Simulation summary

monoclinic Li₇TaAs₄ (C2/c) by r²SCAN (remark: doubtful) -> hole mass (harmonic mean over directions) 1.313 m_e
wurtzite AlSb (P63mc), +0.75% biaxial strain in the (0001) plane by AM05 -> hole mass (harmonic mean over directions) 0.222 m_e [experiment: unstrained AlSb (F-43m): hole mass 0.4 m_e (mean value)]
monoclinic InAl₃O₆ (Cm), -2.25% (100) biaxial strain, out-of-plane dimension fixed by GGA-PBEsol -> hole mass (harmonic mean over directions) 2.574 m_e, energy relative to the unstrained cell 15.65 meV/atom, mean in-plane stress, positive in tension -10.55 GPa
paraelectric hexagonal YGaO₃ by TPSS -> hole mass (harmonic mean over directions) 1.167 m_e
monoclinic Ti₄N₄SO (Cm), [001]–[010] shear strain: +1.12% by GGA-PBEsol (remark: doubtful) -> hole mass (harmonic mean over directions) 3.275 m_e
tetragonal NaAlTe₂ (I4/mcm), under uniaxial strain of +1.5% in the [100] direction by GGA-PBE (remark: doubtful) -> hole mass (harmonic mean over directions) 0.730 m_e
wurtzite SiGe (P63mc), +3% biaxial strain in the (0001) plane by SCAN (remark: doubtful: the gap is so narrow that the bands may be inverted) -> hole mass (harmonic mean over directions) 0.164 m_e
monoclinic ZrPtS₄ (P2/m) by TASK -> hole mass (harmonic mean over directions) 0.566 m_e
orthorhombic HfTi₃O₈ (Immm), under uniaxial strain of +1.5% in the [010] direction by GGA-PBE -> hole mass (harmonic mean over directions) 3.455 m_e, energy relative to the unstrained cell 2.738 meV/atom, uniaxial stress, positive in tension 5.175 GPa
monoclinic InGaN₂ (Cm), under uniaxial strain of -3% in the [001] direction by revPBE+D3(BJ) -> hole mass (harmonic mean over directions) 0.214 m_e
CuPt-ordered InGaP₂, biaxially strained by +1.5% in the (0001) plane by GGA-PBEsol -> hole mass (harmonic mean over directions) 0.142 m_e
2H-WSe₂ (P6₃/mmc), biaxially strained by +0.5% in the (0001) plane by DFT-LDA -> hole mass (harmonic mean over directions) 0.819 m_e, energy relative to the unstrained cell 0.741 meV/atom, mean in-plane stress, positive in tension 1.206 GPa [experiment: WSe2 (1H monolayer, P63/mmc): hole mass 0.4 m_e (monolayer, doped, scanning SET compressibility)]
monoclinic ZrGeSi₂O₈ (C2), -4.5% (100) biaxial strain, out-of-plane dimension fixed by PW91 (remark: doubtful) -> hole mass (harmonic mean over directions) 3.140 m_e
monoclinic InGa₃N₄ (Pm), under uniaxial strain of -2% in the [010] direction by DFT-LDA -> hole mass (harmonic mean over directions) 0.281 m_e
fluorite ZrO₂ by GGA-PBEsol -> hole mass (harmonic mean over directions) 0.699 m_e
rhombohedral LiBiTi₂O₆ (R3), +3% (0001) biaxial strain, out-of-plane dimension fixed by GGA-PBEsol (remark: doubtful) -> hole mass (harmonic mean over directions) 2.520 m_e
cinnabar-type HgSe, constrained to the HgS lattice by GGA-PBEsol -> hole mass (harmonic mean over directions) 0.564 m_e [experiment: unstrained HgSe (zinc blende, F-43m): hole mass 0.78 m_e]
24R-SiC, pressurized to 4 GPa by GGA-PBE -> hole mass (harmonic mean over directions) 0.623 m_e [experiment: SiC (4H, P63mc) at ambient pressure: hole mass 1 m_e (300 K)]
hexagonal Ga₂TeSe (P6̄m2) by r2SCAN+D3(BJ) -> hole mass (harmonic mean over directions) 0.173 m_e
orthorhombic Lu₃TaO₇ (C222₁) by r2SCAN+rVV10 -> hole mass (harmonic mean over directions) 1.771 m_e
CsRbPtCl6 (F-43m) by GGA-PBE -> hole mass (harmonic mean over directions) 3.422 m_e
h-BN (P63/mmc), -0.75% biaxial strain in the (0001) plane by DFT-LDA (remark: doubtful) -> hole mass (harmonic mean over directions) 0.884 m_e
monoclinic InGa₃O₆ (Cm) by GGA-PBE (remark: doubtful) -> hole mass (harmonic mean over directions) 3.772 m_e
rhombohedral Hf₃SSe₅ (R3), biaxially strained by +1% in the (0001) plane by r2SCAN+D3(BJ) (remark: doubtful) -> hole mass (harmonic mean over directions) 0.613 m_e
Cd4S2SeTe (Cm) by r²SCAN -> hole mass (harmonic mean over directions) 0.332 m_e
anatase-type SnO₂ (I4₁/amd), constrained to the ZrO₂ lattice by mBJ -> hole mass (harmonic mean over directions) 7.135 m_e
monoclinic ZnSiS₃ (Cc), under uniaxial strain of -1.5% in the [001] direction by GGA-PBE (remark: doubtful) -> hole mass (harmonic mean over directions) 1.390 m_e
tetragonal SnSiC₂ (P4̄m2), constrained to the GeSiC₂ lattice by GGA-PBE -> hole mass (harmonic mean over directions) 0.421 m_e
cubic SrLaZnSbO₆ (F4̄3m) by GGA-PBE (remark: doubtful) -> hole mass (harmonic mean over directions) 0.668 m_e
trigonal W₂Mo₂Se₃Te₅ (P3m1), under uniaxial strain of -2% in the [0001] direction by optB88-vdW (remark: doubtful) -> hole mass (harmonic mean over directions) 1.470 m_e
monoclinic LiNbO₃ (C2/m), under uniaxial strain of -1.6% in the [100] direction by GGA-PBE -> hole mass (harmonic mean over directions) 1.442 m_e
trigonal Sn₃S₅Se (P3m1) by DFT-LDA -> hole mass (harmonic mean over directions) 0.542 m_e